DFT results

PBE run on ordered CsGeCl1.5Br1.5 (Cm, monoclinic), point defect V_Cl^{×} (1-fold site), 30-site supercell finished: calculated largest spacing between adjacent energy levels near the Fermi level = 0.559 eV, calculated energy gap between occupied and unoccupied states = 0.072 eV
PBEsol run on zinc indium aluminum oxide ZnInAlO4 (R3m, rhombohedral), point defect V_Zn^{×}, 49-site supercell finished: calculated largest spacing between adjacent energy levels near the Fermi level = 1.711 eV, calculated energy gap between occupied and unoccupied states = 0.000 eV
r2SCAN run on chalcopyrite cadmium germanium arsenide, point defect B_Ge, sublattice concentration 1/8 finished: calculated largest spacing between adjacent energy levels near the Fermi level = 0.267 eV, calculated energy gap between occupied and unoccupied states = 0.000 eV [experimental value: undoped CdGeAs2 (I-42d): band gap 0.57 eV]
LDA run on AgAuF4 (I4/mcm), O substituting for F, 12.5% O finished: calculated largest spacing between adjacent energy levels near the Fermi level = 0.254 eV, calculated energy gap between occupied and unoccupied states = 0.000 eV
LDA+U run on Cu2O (P42/nnm), F substituting for O, under +1.2% of biaxial strain in the (001) plane, 12.5% F finished: calculated largest spacing between adjacent energy levels near the Fermi level = 0.390 eV, calculated energy gap between occupied and unoccupied states = 0.000 eV [experimental value: undoped Cu2O (cuprite, Pn-3m): band gap 2.06 eV]
RPBE run on AlGaPAs (Pmm2) finished: calculated largest spacing between adjacent energy levels near the Fermi level = 1.337 eV, calculated energy gap between occupied and unoccupied states = 1.337 eV
revPBE run on orthorhombic perovskite barium titanate finished: calculated largest spacing between adjacent energy levels near the Fermi level = 2.364 eV, calculated energy gap between occupied and unoccupied states = 2.364 eV [experimental value: BaTiO3 (tetragonal, P4mm): band gap 3.2 eV (approximate)]
PBE+rVV10L run on bismuth scandium aluminum oxide BiScAl2O6 (R3, rhombohedral), point defect Li_i^{×}, 40-site supercell finished: calculated largest spacing between adjacent energy levels near the Fermi level = 2.965 eV, calculated energy gap between occupied and unoccupied states = 0.000 eV
PBE0@PBE run on zirconia (Ccce, orthorhombic), point defect N_O, (110)-oriented, in-plane biaxial strain of -3.6%, 1 of 16 sites doped finished: calculated largest spacing between adjacent energy levels near the Fermi level = 2.966 eV, calculated energy gap between occupied and unoccupied states = 2.447 eV, net spin magnetisation per cell = 1 Bohr magnetons, maximum atom-resolved spin moment = 0.225 Bohr magnetons [experimental value: undoped ZrO2 (P21/c): band gap 5.5 eV]
PBE run on BaCa2PAs (P4mm, tetragonal) finished: calculated largest spacing between adjacent energy levels near the Fermi level = 1.649 eV, calculated energy gap between occupied and unoccupied states = 1.649 eV
HSE06@PBE run on MoWSe4 (P-6m2), S substituting for Se (next to 3 W), 1 in 16 finished: calculated largest spacing between adjacent energy levels near the Fermi level = 1.248 eV, calculated energy gap between occupied and unoccupied states = 1.248 eV [experimental value: Mo0.5W0.5Se2 (monolayer, P63/mmc): optical gap 1.57 eV (monolayer, 300 K, photoluminescence)]
r2SCAN run on hafnium tungsten oxide HfWO5 (Pmma, orthorhombic), point defect V_W^{×}, 28-site supercell finished: calculated largest spacing between adjacent energy levels near the Fermi level = 0.489 eV, calculated energy gap between occupied and unoccupied states = 0.000 eV
PBE run on ordered Sc0.5In0.5N (R-3m, rhombohedral), +1.6% biaxial strain in the (0001) plane ({111} of the parent cubic lattice) finished: calculated largest spacing between adjacent energy levels near the Fermi level = 1.891 eV, calculated energy gap between occupied and unoccupied states = 1.891 eV
PBE+D3 run on Ga2Al2SiO8 (C2/m, monoclinic) finished: calculated largest spacing between adjacent energy levels near the Fermi level = 3.472 eV, calculated energy gap between occupied and unoccupied states = 3.472 eV
LDA run on gamma-gallium selenide, point defect Sb_Se (site 1 of 2), (0001)-oriented, in-plane biaxial strain of -1%, 1 of 14 sites doped finished: calculated largest spacing between adjacent energy levels near the Fermi level = 0.662 eV, calculated energy gap between occupied and unoccupied states = 0.000 eV [experimental value: undoped GaSe (R3m): band gap 2.0 eV]
PBE0 run on cubic aluminum phosphide, point defect V_Al^{×}, 54-site supercell (remark: doubtful) finished: calculated largest spacing between adjacent energy levels near the Fermi level = 1.779 eV [experimental value: undoped AlP (sphalerite, F-43m): band gap 2.5 eV (298 K)]